DFT results

Formula & Symmetry & Case & Method & Remark & Result & experimental value \\
\hline
AgCdInS3 & Cm & - & r²SCAN+rVV10 & - & G-modulus 14 GPa; Young's modulus E 38 GPa & - \\
In3AsTe3 & Cm & - & HSE06 & - & calculated band gap E$_{g}$ 0.45 eV & - \\
Li$_{4}$CdO$_{3}$(101) & Imm2, no. 44 & - & r2SCAN & may be polar & E$_{surf}$ 0.76 J/m² & - \\
Rh3Sn & P63/mmc & - & r2SCAN & - & calculated band gap E$_{g}$ 0.00 eV & - \\
β-B2O3 & Cmc21 & compare: structure & BEEF-vdW against the same structure relaxed again & - & BEEF-vdW excess energy over the more stable structure reported for the trial 70 meV atom⁻¹ & - \\
Cu$_{2}$CdGeTe$_{2}$Se$_{2}$(100) & C2, no. 5 & - & r2SCAN & - & valence band maximum below the vacuum level 4.88 eV & - \\
pyrochlore Sc2Si2O7 & Fd-3m & - & HSE06 & - & mean atomic volume 9.1 A^3/atom & Sc2Si2O7 (C2/m): volume 11.47 Å³/atom (diffraction) \\
CoAl$_{2}$O$_{4}$ & Fd$\bar{3}$m, no. 227 & start: HSE06 & spin-polarised G0W0@HSE06 & - & HSE06+G0W0 offset of the lowest empty d level above the conduction band minimum 0.51 eV & - \\
Hf$_{2}$AlB$_{6}$ & P6/mmm, no. 191 & - & r2SCAN & - & bulk elastic modulus 228 GPa & - \\
ZrAl3-type MnPd$_{3}$ & - & - & r2SCAN & - & maximum magnetic moment on an individual atom 4.20 μ_B; net magnetization 0.00 T; abs((N_↑ − N_↓)/(N_↑ + N_↓)) at E$_{F}$ 0.00 %; energy gain of the FM state over the most stable alternative spin configuration -35 meV per magnetic atom & ordered moment 4.1 μB (long-period Cu3Au-type superlattice, powder, for Mn, neutron diffraction) \\
YRh$_{4}$B$_{4}$ & P4$_{2}$/nmc, no. 137 & - & r2SCAN & - & E$_{form}$ -0.64 eV/atom & - \\
Cs3Mn3V4O16 & P-1 & - & r²SCAN+U & - & E$_{form}$ -2.33 eV/atom & - \\